According to DFT-PBE, orthorhombic intermetallic PtCuAl4 [Cmme, No. 67] has a unit-cell parameter a of 5.238 Å, a b-axis lattice constant of 8.598 Å, a c lattice constant of 8.436 Å, a ρ_calc of 6.408 g/cm3, a nearest-neighbor distance averaged over all atoms of 2.599 Å and a min. internuclear distance of 2.576 Å.
According to GLLB-SC, the 2H-zinc sulfide (10-10) surface (thickness t = 13.3 Å) has a calculated min. direct gap of 3.790 eV. In experiments on bulk ZnS (2H, P63mc), the band gap is 3.91 eV (2 K, gap at Gamma).
According to DFT-PBEsol, monoclinic TaNSe [P2_1/c, No. 14] has a density of states N(E) averaged over approximately E_F ± 0.4 eV of 0.143 states/eV per atom.
According to PBE+D3(BJ), the point defect C_As (site 1 of 3) in monoclinic Ga2PAs [Pm, No. 6] (1/6 substitution) has a calculated maximum gap around the Fermi energy of 0.941 eV and a calculated electronic gap between occupied and empty levels of 0.000 eV. When undoped GaP0.5As0.5 (alloy, F-43m) is measured, the band gap is 2.05 eV.
According to DFT-PBEsol, tetragonal K2Na4MnCl8 (potassium sodium manganese chloride) [I4/mmm, No. 139] has a total magnetic moment per atom of 0.3 μB per atom.
According to DFT-PBE, the cubic intermetallic V2WTi (110) surface [Fm-3m, No. 225] (thickness t = 4.3 Å) has a vacuum work function of 4.4 eV.
At the DFT-PBE level, the point defect N_O (3-fold site) in rhombohedral InAl3O6 (indium aluminum oxide) [R3, No. 146] (16.7% N-doped) shows a total magnetic moment per cell of 1 μB and a maximum site-projected spin moment of 0.582 μB.
At the DFT (LDA) level, the (11-20) surface of Tl2VCS [P-6m2] (6.9 Å film) (remark: doubtful: it includes the strain energy of another functional's geometry) shows a γ_surf of 0.4 J/m².
According to DFT (LDA), the β-GaAlO3 (100) surface (thickness t = 11.8 Å) has an E_vac − E_CBM of 4.5 eV.
At the DFT-PBE level, the (11-20) surface of trigonal SrGaAl2Si (strontium gallium aluminum silicide) [P-3m1, No. 164] (thickness t = 8.4 Å) shows a nearest-neighbor distance averaged over all atoms of 2.664 Å, a film thickness t from the outermost nuclear positions of 6.875 Å and a min. internuclear distance of 2.479 Å.
At the DFT (LDA) level, the (010) surface of orthorhombic CeRhAs (cerium rhodium arsenide) [Pnma, No. 62] (thickness t = 4.3 Å) shows a γ_surf of 1.4 J/m².
According to revPBE, TiGeN2O [Cc] (remark: doubtful: it includes the strain energy of another functional's geometry) has an E_form of -1.1 eV per atom.
At the EAM (force field) level, orthorhombic intermetallic Fe2PtPd [Cmmm, No. 65] shows a bulk modulus B of 194 GPa.
According to DFT-PBEsol, the trigonal Al3N2As (11-20) surface [P3m1, No. 156] (thickness t = 4.9 Å) has a γ_surf of 0.9 J/m².
At the DFT-PBEsol level, the point defect P_Si (site 1 of 3) in tetragonal GeSi5 [I-4m2, No. 119] (1/25 substitution) shows a unit-cell parameter a of 3.859 Å, a c lattice constant of 16.43 Å, a mean distance between the dopant and its 4 nearest neighbours of 2.365 Å and a relative change in volume per atom of -0.766 %.
According to DFT-r2SCAN, monoclinic Cd6TeS3Se2 [Cm, No. 8] has an E_form of -0.7 eV per atom.
According to DFT-PBEsol, the point defect Cu_Sb^× (4-fold site) in tetragonal LaCuSb2 (lanthanum copper antimonide) [P4/nmm, No. 129] (calculated in a cell of 32 atoms) has a density of states N(E) averaged over approximately E_F ± 0.4 eV of 0.328 states/eV per atom.
According to DFT-r2SCAN, the point defect P_S (site 2 of 2) in monoclinic Li2In2SeS3 [C2, No. 5] (16.7% P-doped) has a total magnetic moment per cell of 1 μB and a maximum site-projected spin moment of 0.445 μB.
At the rev-vdW-DF2 level, tetragonal SnPb3O4 (tin lead oxide) [I4mm, No. 107] shows a unit-cell parameter a of 5.628 Å, a c lattice constant of 10.01 Å, a ρ_calc of 8.427 g/cm3, a nearest-neighbor distance averaged over all atoms of 2.266 Å and a mean interlayer d-spacing of 5.004 Å.
According to DFT-PBEsol, a (010) film of NbV (about 14 Å thick ({110} on the underlying cubic axes), with Ti for the outermost V) has a vacuum work function of 4.6 eV.
According to DFT (LDA), a two-dimensional (2D) nanosheet of rhombohedral InGaSeTe [R3m, No. 160] (4-layer) (remark: doubtful: the gap is so narrow that the bands may be crossed or inverted) has a calculated min. direct gap of 0.039 eV.
According to DFT-r2SCAN, AlB2-type zirconium diboride has a V/N of 10 Å3/atom. Experimentally, it has a volume of 10.18 Å³/atom (diffraction).
According to PET-OMat-S (machine-learned potential), the ζ-Nb4C3 (11-20) surface (thickness t = 6.2 Å) has a γ_surf of 2.8 J/m².
At the DFT-PBE level, the point defect V_Ca^× in tetragonal dicalcium germanide [I4/mmm, No. 139] (biaxially strained by +1.5% in the (001) plane, cell of 24 atoms) shows a total magnetic moment per cell of 2 μB and a maximum site-projected spin moment of 0.193 μB.
At the r²SCAN+D4 level, the (11-20) surface of BaAg2S2 [P-3m1] (8.6 Å film) shows an E_vac − E_CBM of 2.6 eV.
According to DFT-PBE, the point defect V_Al^× in tetragonal intermetallic RhCoAl2 [P4/mmm, No. 123] (32-atom cell, μ_i = μ_i(pure element)) has an energy of formation of 2.8 eV.
At the DFT-PBE level, the beta-TaNO (001) surface [P2_1/c, No. 14] (thickness t = 5.2 Å) shows an E_vac − E_VBM of 6.4 eV.
According to MACE-MPA-0 (machine-learned potential), the (100) surface of V2RuCoSi2 [Pmn21] (7.4 Å film) has a γ_surf of 2.5 J/m².
According to HSE06@PBE, a sheet of SnSeS [P1] (1 layer) (remark: doubtful) has an E_vac − E_VBM of 6.8 eV.
According to MACE-MPA-0 (machine-learned potential), the (0001) surface of hexagonal Na3Sb [P63/mmc] (4.8 Å film) has a γ_surf of 0.2 J/m².
According to DFT-PBE, the point defect V_As^× in tetragonal SrCo2As2 (strontium cobalt arsenide) [I4/mmm, No. 139] (25-atom cell, μ_i = μ_i(pure element)) (remark: doubtful: it includes the strain energy of another functional's geometry) has an energy of formation of 2.7 eV.
According to DFT (LDA), a two-dimensional (2D) nanosheet of monoclinic Mo3S4Se2 [Cm, No. 8] (2-layer) has a cleaving energy of 0.3 J/m².